Simulation summary

Crystal, Space group, System, Method, Result, observed
atokite (Pd3Sn), -, -, PBEsol, volume 15.7 Å³/atom, volume 15.61 Å³/atom (diffraction)
Cr1 Ru5, P-62m, -, PBEsol, density of states within about 0.2 eV of the Fermi level 0.850 states/eV per atom, -
Co2 Ni3, Cmmm, -, BEEF-vdW, volume 11.2 Å³/atom, -
Ir8Ni, I4/mmm, -0.75% uniaxial strain along [100], GFN1-xTB (tight binding), "energy relative to the unstrained cell 0.594 meV/atom; uniaxial stress, positive in tension -1.756 GPa", -
Ti2Sn, P63/mmc, +3% uniaxial strain along [11-20], HISS, volume 18.0 Å³/atom, unstrained Ti2Sn (P63/mmc): volume 17.81 Å³/atom (diffraction)
In5 Lu4 Sc1, P4/mmm, -, r2SCAN, calculated band gap 0.00 eV, -
Ca1 Pd1 Sb1, P63/mmc, -, r2SCAN, density 6.054 g/cm³; mean distance to the nearest neighbour 2.847 Å; lattice constant a 4.505 Å; lattice constant c 8.372 Å; mean distance from the Ca site to its 12 nearest neighbours 3.339 Å, -
Fe1 Ni1 Pt1 Si3, Pmm2, -, optB88-vdW, density of states within about 0.2 eV of the Fermi level 0.653 states/eV per atom, -
Pb4 Se3 Te1, Cmmm, -, GFN1-xTB (tight binding), volume 27.0 Å³/atom, -
K2 Nb1 O6 Ta1, P4/mmm, -, r2SCAN, energy of formation -2.85 eV/atom, -
SO2, Fm-3m, -, r2SCAN+D3(BJ), density 3.704 g/cm³; mean distance to the nearest neighbour 2.105 Å; lattice constant a 4.861 Å; shortest distance from S to another atom 2.105 Å, SO2 (phase not stated): density 1.928 g/cm³ (82 K)
Fe1 Sb2 Zr6, P-62m, -, MACE-MPA-0 (machine-learned potential), bulk modulus 113 GPa, -
VTaS4, Pnc2, -, PBEsol+DMFT, largest lasting moment of a d shell in the paramagnet 1.265 μB; largest instantaneous moment of a d shell 2.110 μB; mass enhancement of the quasiparticles 2.412, -
Ge1 Pb1 V6, Pm-3, at 6 GPa, PET-OMat-S (machine-learned potential), volume 14.2 Å³/atom, -
Pb2AlTaO6, Fm-3m, -, PBEsol, energy of formation -2.32 eV/atom, -
Mo1 N1 O2 Sr1, P4/mmm, -, optB88-vdW, density of states within about 0.2 eV of the Fermi level 0.226 states/eV per atom, -